First-principles data

## triclinic C23H6F10O2S2 (space group P-1)
rVV10 results
volume: 11.3 Å³/atom
lab value: volume 12.06 Å³/atom (293 K, diffraction)

## tetragonal BiAu2Sr2 (space group P4/mbm)
r²SCAN+SOC results
volume: 28.7 Å³/atom

## orthorhombic Al2NiSc (space group Cmcm), +1.2% strain applied along the [100] axis
DFT-PBEsol results
volume: 15.6 Å³/atom

## orthorhombic BeCaSrP2 (space group Cmc2_1)
PET-MAD-S 1.6 (machine-learned potential) results
volume: 21.8 Å³/atom

## BeZn3Se4 (space group I-42m)
DFT (LDA) results
volume: 20.1 Å³/atom

## Nb3TaO8 (space group Pmmm)
DFT-r2SCAN results
volume: 11.8 Å³/atom

## rhombohedral Cd5Hg2S4Se3 (space group R3m)
DFT-HSE06 results
volume: 27.1 Å³/atom

## tetragonal RuMo2Ti2 (space group I4/mmm), -2.4% strain applied along the [100] axis
MACE-MPA-0 (machine-learned potential) results
volume: 15.3 Å³/atom

## rhombohedral Ga4BP5 (space group R3m)
DFT-PBEsol results
volume: 18.4 Å³/atom

## ZnS (space group P42/mnm)
DFT-HSE06 results
volume: 20.9 Å³/atom
lab value: ZnS (16-layer polytype, P63mc): volume 19.78 Å³/atom (diffraction)

## C5H4O3 (space group P21/c), at 8 GPa
rVV10 results
volume: 7.6 Å³/atom
lab value: C5H4O3 (P21/c) at ambient pressure: volume 10.32 Å³/atom (293 K, diffraction)

## rhombohedral Al4ZnAs4S (space group R3m), under biaxial strain of -1.2% in the (0001) plane
DFT-PBEsol results
volume: 21.8 Å³/atom